DFT results

Compound, Space group, Case, observed, Functional, Remark, Result
CrFeB2, Amm2, -, -, MS-B86bl, -, calculated Eg 0.00 eV
Ba3S2Se, P-3m1, -, -, DFT (PBEsol), -, bulk modulus B 44 GPa
Zn2GeO4 (zinc germanate), I-42d, -, Zn2GeO4 (R-3): volume 13.41 Å³/atom (diffraction), r2SCAN meta-GGA, -, average volume per atom 12.0 A^3/atom
Sr2ZrTiO6, C2/m, "+1.6% biaxial strain in the (001) plane, other dimensions held", -, rMS-RPBEl, -, calculated lowest direct bandgap 2.770 eV
In2Al2PAs3, P-4m2, +1% biaxial strain in the (110) plane, -, r2SCAN meta-GGA, -, average volume per atom 25.1 A^3/atom
SrTiO3 (STO), R-3, -, SrTiO3 (Pm-3m): volume 11.91 Å³/atom (diffraction), vdW-DF-cx, -, average volume per atom 13.2 A^3/atom
Zr3V3Au2, R32, -, -, PET-OMat-S (machine-learned potential), -, formation energy -0.14 eV/atom
KSeO2H, P21/m, -, -, DFT (PBEsol), -, isotropic shear modulus μ (Hill approximation) 10.56 GPa; Young's modulus (Voigt–Reuss–Hill average) 26.62 GPa; Hill-averaged Poisson ratio 0.261; longitudinal acoustic velocity (polycrystalline average) 3.288 km s⁻¹; vt (polycrystal) 1.871 km s⁻¹
Cs3TlF4, R3m, +1% biaxial strain in the (0001) plane, -, evGW0@r2SCAN, -, calculated lowest direct bandgap 7.592 eV
WPt5, P-62m, +1% uniaxial strain along [1-100], -, r2SCAN meta-GGA, -, average DOS within approximately ±0.2 eV of the Fermi level 1.030 states/eV per atom; strain energy Es 1.196 meV per atom; uniaxial stress (tension positive) 2.566 GPa
NiSnGe, F-43m, -, -, DFT (PBEsol), -, largest normal-mode wavenumber at the simulation cell's Brillouin-zone center 209.9 cm^-1; enthalpy of mixing ΔH_mix from the Fm-3m end members NiSn2 and NiGe2 35.10 meV per atom
TiSiO4, I-4, -, -, DFT (PBEsol), doubtful, harmonic mean of the directional hole effective masses 1.636 m0
In2AlAs2Sb, I-4m2, -, -, PET-MAD-S 1.6 (machine-learned potential), -, average volume per atom 28.4 A^3/atom
Rb4HI3, Pm-3m, -, -, r2SCAN meta-GGA, doubtful: the cell and its end members may not have kept one structure, enthalpy of mixing ΔH_mix from the Fm-3m end members RbI and RbH 65.44 meV per atom
TaCu2, P6/mmm, -, -, MACE-MPA-0 (machine-learned potential), -, elastic stiffness coefficient c44 45.51 GPa; Hill-averaged Poisson ratio 0.342; longitudinal acoustic velocity (polycrystalline average) 4.784 km s⁻¹; vt (polycrystal) 2.342 km s⁻¹; Debye temperature from elastic constants 325.8 K
Cd2HgZnTe4, P-4m2, -, -, r2SCAN meta-GGA, -, crystal density 6.191 g/cm³; average nearest-neighbor distance ⟨dNN⟩ 2.775 Å; lattice parameter along the a axis 4.555 Å; c 12.95 Å; average distance from the Te site to its 4 nearest neighbors 2.795 Å
VS2 (vanadium disulfide), R-3m, -, -, vdW-DF2, -, net magnetic moment μ 0.30 μB per atom
AgScIrPt, F-43m, -, -, HSE06 hybrid DFT, -, formation energy -0.51 eV/atom
Ca2CuSi, Amm2, -, -, LAK, -, formation energy -0.28 eV/atom
Y3AlIn2O9, Cc, -, -, DFT (PBEsol), -, static dielectric constant ε0 12.9
Sc6Sn2O, Fm-3m, -, -, HSE06 hybrid DFT, -, formation energy -1.05 eV/atom
SrIrNiB2, I-4m2, -, -, DFT (PBEsol), -, bulk modulus B 100 GPa
MnFePdGa, F-43m, -, -, DFT (PBEsol), -, average DOS within approximately ±0.2 eV of the Fermi level 0.564 states/eV per atom; mean Fermi speed 1.743 10⁵ m/s; electron spin polarization in an energy window around EF 77.50 %; isotropic shear modulus μ (Hill approximation) 74.18 GPa; Young's modulus (Voigt–Reuss–Hill average) 197.5 GPa; elastic stiffness coefficient c11 244.9 GPa
Pd3MoSe5, R3, -, -, DFT (PBEsol), -, crystal density 8.188 g/cm³; average nearest-neighbor distance ⟨dNN⟩ 2.469 Å; lattice parameter along the a axis 6.567 Å; c 13.20 Å; average distance from the Mo site to its 3 nearest neighbors 2.395 Å